DFT results

Within mBJ, monoclinic Cd8S6TeSe [Pm] is found to have a directionally averaged hole effective mass (harmonic mean) of 0.625 m_e. Within MACE-MPA-0 (machine-learned potential), tetragonal Fe6GaGe (iron gallium germanide) [P4/mmm] is found to have a formation energy of -0.09 eV/atom. Within r2SCAN, tetragonal Cu2CrSnSe4 (copper chromium tin selenide) [I-42m] is found to have a mean atomic volume of 23.5 Å3/atom. Within DD-PBE0, monoclinic benzene (C6H6) (ε_biax = +1.5% in the (001) plane) is found to have a computed electronic band gap of 7.06 eV. orthorhombic intermetallic Ba2AgAuIn [Imm2] (+1.2% axial strain in the [010] direction) was studied in r2SCAN, where its computed electronic band gap equals 0.00 eV. Within HSE06, Mo2V2S3Te5 [P3m1] is found to have a magnetic moment of 0.18 Bohr magnetons per atom. Within r²SCAN+rVV10, monoclinic intermetallic NiPtBi3 [P21/m] is found to have a computed electronic band gap of 0.00 eV. tetragonal Zn5In2S8 (zinc indium sulfide) [I-4m2] (-0.8% axial strain in the [110] direction) was studied in HSE06, where its computed Eg^dir equals 2.671 eV, its directionally averaged hole effective mass (harmonic mean) equals 0.530 m_e, its energy relative to the unstrained structure equals -0.349 meV per atom and its uniaxial stress (+ tensile, − compressive) equals -0.294 GPa. Experiment gives unstrained Zn5In2S8 (P3m1) a band gap of 2.88 eV (powder, diffuse reflectance). Within PBEsol, hexagonal intermetallic Ru9Pt [P-6m2] is found to have a lattice parameter a of 2.697 Å, a cell length c of 21.40 Å, a mass per unit volume of 13.61 g/cm3 and a mean distance to the closest neighbouring atom of 2.617 Å. tetragonal NpAsS [P4/nmm] (ε_biax = +1.5% in the (001) plane) was studied in PBEsol, where its relative change in the (001) interplanar spacing equals -0.570 %. Within r2SCAN, orthorhombic intermetallic Pd2Sn [Cmc21] is found to have a formation energy of -0.49 eV/atom. Within HSE06, rhombohedral Na2InBiI6 (sodium indium bismuth iodide) [R3] is found to have a computed electronic band gap of 2.26 eV. Within MACE-MPA-0 (machine-learned potential), cubic Sr3CdO4 (strontium cadmium oxide) [Pm-3m] is found to have a formation energy of -2.42 eV/atom. Within PBEsol, HfAl2C2 [P3m1] is found to have a formation energy of -0.15 eV/atom. Within PET-OMAD-S (machine-learned potential), orthorhombic intermetallic Sr4Ag6AlGa [Fmm2] is found to have a softest optical mode frequency at q = 0 (negative if unstable) of -62.14 cm-1. Within r2SCAN, monoclinic intermetallic Ni5AuCu4Bi2 [Cm] is found to have a density of electronic states g(E) within roughly 0.4 eV on either side of the Fermi level of 0.588 states/eV per atom.